## trigonal Sc6O (No. 162), -2.4% biaxial strain in the (0001) plane
DFT-PBEsol results
average volume per atom: 19.5 Å³/atom

## rhombohedral Sc2SeTe2 (No. 160), -2.4% biaxial strain in the (0001) plane
r²SCAN+rVV10 results
average volume per atom: 27.0 Å³/atom

## tetragonal Ga3BP4 (No. 121), at 3 GPa
MACE-MPA-0 (machine-learned potential) results
average volume per atom: 17.6 Å³/atom

## orthorhombic In3AlAs2Sb2 (No. 38)
DFT-r2SCAN results
average volume per atom: 30.2 Å³/atom

## monoclinic MnPdSeS3 (No. 8), -0.8% uniaxial strain along [010]
r²SCAN+rVV10 results
average volume per atom: 19.1 Å³/atom

## tetragonal Ta2Se (No. 129), -2% biaxial strain in the (001) plane
rVV10 results
average volume per atom: 19.4 Å³/atom
experiment: unstrained Ta2Se (P4/nmm): volume = 18.67 Å³/atom (diffraction)

## tetragonal TiPt3Zn2 (No. 123)
PET-MAD-S 1.6 (machine-learned potential) results
average volume per atom: 14.6 Å³/atom

## orthorhombic W2CoAg (No. 25), at 2 GPa
DFT-r2SCAN results
average volume per atom: 14.5 Å³/atom